DFT results

[MS-B86bl] ErLi2Au3 [P4/mmm] (remark: not the ground state; doubtful: the cell isn't fully relaxed): formation energy = -0.66 eV/atom
[WC] KLiAgF6 [P-31c] (remark: doubtful: the average over energy may be far from the value at the Fermi level itself, and can even change the other way): density of states within about 0.4 eV of the Fermi level = 0.607 states/eV per atom
[r2SCAN+rVV10] MoPt2Te6 [C2/m]: net magnetic moment = 0.29 μB/atom
[SOGGA] CsAlSe2 [C2/c]: formation energy = -1.11 eV/atom
[DFT (LDA)] AgRu7 [Fm-3m], in the AgAl7 lattice: density of states within about 0.2 eV of the Fermi level = 1.651 states/eV per atom
[DFT-r2SCAN] RuRh8 [I4/mmm], +2% biaxial strain in the (001) plane, other dimensions held: mean distance to the nearest neighbour = 2.695 Å, shortest distance from Rh to its first shell of neighbours = 2.686 Å, longest distance from Rh to its first shell of neighbours = 2.779 Å
[GFN1-xTB (tight binding)] ordered PbS0.25Se0.5Te0.25 [F222], biaxial ε∥ = +3%, (110) plane: energy relative to the unstrained cell = 24.67 meV/atom, mean in-plane stress, positive in tension = 4.664 GPa
[r2SCAN+SOC] Pd2Cd [C2/m], on the lattice of Pd2In: density of states within about 0.2 eV of the Fermi level = 0.375 states/eV per atom
[HSE12s] UCuP2 [I4/mmm], biaxial ε∥ = +1.5%, (001) plane: net magnetic moment = 0.50 μB/atom; vs experimental value: UCuP2 (I4/mmm): net moment 0.245 μB/atom (by magnetic measurements, on a single crystal)
[DFT-PBEsol] TiCr6Ge6 [P6/mmm]: calculated band gap = 0.00 eV
[HSE06+D3(BJ)] C6F8O4 [P-1], at 6 GPa: calculated band gap = 4.36 eV
[DFT-PBEsol] SrLa2HfO6 [R-3]: bulk modulus = 99 GPa
[MS-B86bl] tin sesquiselenide [R-3m], in the Sn2Te3 lattice (remark: doubtful): density of states within about 0.2 eV of the Fermi level = 0.207 states/eV per atom
[DFT-HSE06] ZrCu4Zn [F-43m]: lowest optical phonon at the zone centre (negative if imaginary) = 97.83 cm⁻¹
[MACE-MPA-0 (machine-learned potential)] Sr7In3O2 [Cmmm], -2% uniaxial strain along [100]: volume = 28.7 Å³/atom
[PBE+U] Pt3CoO4 [Cc]: lattice constant a = 8.192 Å, lattice constant b = 8.182 Å, lattice constant c = 5.802 Å, β of the conventional cell = 90.10 °